Calculated properties

Calculations on WTaSSe3 (#156) with r2SCAN+D3(BJ) yield a density of states N(E) averaged over approximately E_F ± 0.2 eV of 0.440 states/eV per atom.
With LDA, we obtain for cubic perovskite lead metastannate a computed minimum vertical band gap of 2.724 eV. As measured, PbSnO3 (Fd-3m) has a band gap of 2.8 eV (powder, UV-vis diffuse reflectance).